Simulation summary

[linear response in r²SCAN] hexagonal LaRh3B2 (lanthanum rhodium boride) (space group #191): electron-phonon coupling constant λ (r2SCAN) = 0.85 [observed: electron–phonon coupling constant 0.43 (hexagonal kagome-layered structure, by McMillan's formula, heat capacity with McMillan formula)]
[r²SCAN+rVV10] RbHgAuSe2 (space group Pccm): electron effective mass m* = 0.45 m0
[r2SCAN] trigonal AuSb8 (gold antimonide) (space group #164): total solar absorptance of a smooth, flat surface = 21 %, quasi-static Q_LSPR (−ε_1/ε_2) at 633 nm = 1.04, reflectance at 633 nm = 82 %, light transmittance τ_v of a layer of thickness 10 nm under daylight illumination = 11 %, 633 nm reflectivity contrast between light polarizations = 0 points, average interband ε_2 from 800 to 2500 nm = 84.6
[HSE06+D3] cubic (NH4)2PdCl6 (space group #225): ΔH_f = -0.7 eV/atom [observed: formation enthalpy -244.2 kcal/mol, or -0.6229 eV/atom]
[r²SCAN+rVV10 with independent particles and HSE06's gap] monoclinic Ca4SbCl5 (space group #12): independent-particle electronic dielectric constant = 3.95, polarization-dependent absorption edge shift = 1.48 eV, theoretical maximum solar cell efficiency for a film 500 nm thick = 23.6 %, absorption coefficient at 589 nm = 4.85 per μm
[r2SCAN] rhombohedral Li2AlB4 (lithium aluminum boride) (space group #166): magnetization M = 0.0 μB per atom
[r2SCAN] trigonal Ag4PbSI4 (space group #156): volume = 33 Å³/atom
[r²SCAN+D4] orthorhombic MoO3 (molybdenum oxide) (space group #20): volume = 17 Å³/atom [observed: MoO3 (Pnma): volume 12.69 Å³/atom (diffraction)]
[r²SCAN+rVV10] rhombohedral CsGeBr3 (space group R3m): D_calc = 4.24 g/cm3, cohesive energy = 3.10 eV/atom
[HSE06] baddeleyite-type TiO2 (space group #14): theoretical lowest direct bandgap = 3.86 eV [observed: TiO2 (anatase, I41/amd): smallest direct gap 3.98 eV (experiment quoted from earlier work)]
[r2SCAN] tetragonal Li10Sc3TeBr17 (space group #120): ion-clamped dielectric constant = 3.65, lowest optical phonon frequency = 33 cm^-1, maximum phonon frequency ω_max at Γ (with NAC) = 345 cm^-1, maximum principal-axis Born charge Z* for Sc = 6.27 e, maximum refractive index n over all polarization directions = 1.99
[HSE06] rhombohedral TiSnO3 (titanium tin oxide) (space group #148): volume = 17 Å³/atom
[DD-RSH-CAM with spin-orbit coupling] monoclinic Hg2CdCl4 (mercury cadmium chloride) (space group #12): theoretical E_g^dir − E_g (DD-RSH-CAM) = 0.28 eV
[HSE06] rock-salt MgS (space group Fm-3m): theoretical band gap = 3.8 eV
[r²SCAN+rVV10] orthorhombic Sn2TeSe (space group #40): volume = 30 Å³/atom
[r²SCAN+rVV10] orthorhombic BaTa2S4 (barium tantalum sulfide) (space group #19): D_calc = 6.82 g/cm3, cohesive energy = 6.10 eV/atom
[r²SCAN+rVV10] orthorhombic AgSn2SbTe4 (space group #65): spectrally averaged (700–1350 nm) volume-normalised absorption of a small nanosphere in water = 2.0 μm² per μm³, spectrally averaged (400–700 nm) volume-normalised absorption of a small nanosphere in water = 7.0 μm² per μm³
[r2SCAN] γ-CaSO4 (space group #180): D_calc = 2.55 g/cm3, energy relative to competing phases = 13 meV per atom, cohesive energy = 5.11 eV/atom [observed: density 2558 kg/m³ (γ (soluble anhydrite), hexagonal, may retain under 0.05 H2O, X-ray density); CaSO4 (Cmcm): cohesive energy 2887.8 kJ/mol (298 K, enthalpy of atomisation at 298.15 K)]
[Boltzmann equation in PET-MAD, on a structure that the potential relaxed and DFT didn't] K3Sr2As3 (space group I4cm), temperature: 300: MLIP-BTE fraction of phonon thermal conductivity arising from intermode tunneling at room temperature = 18 %, τ_4ph⁻¹/τ_tot⁻¹ for heat-carrying phonons at room temperature (machine-learned potential, Boltzmann equation) = 9 %, MFP below which phonons contribute 50% of κ_lat at room temperature (ML potential, BTE) = 15.1 nm
[r2SCAN] tetragonal RhIr intermetallic (space group #123): D_calc = 17.57 g/cm3, energy relative to competing phases = 14 meV per atom, cohesive energy = 6.30 eV/atom, DOS at the Fermi level = 1.06 per eV per atom
[linear response in r²SCAN] cubic ScZrTc4 intermetallic (space group #216): electron-phonon coupling parameter λ_el-ph = 1.70
[r²SCAN+rVV10] triclinic AgAu(SeO4)2 (space group #2): D_calc = 6.05 g/cm3, energy relative to competing phases = 30 meV per atom, cohesive energy = 3.41 eV/atom
[rev-vdW-DF2] orthorhombic Na3AgS2 (sodium silver sulfide) (space group #72): magnetization M = 0.0 μB per atom
[r2SCAN] hexagonal B2SeS (space group #186): magnetization M = 0.0 μB per atom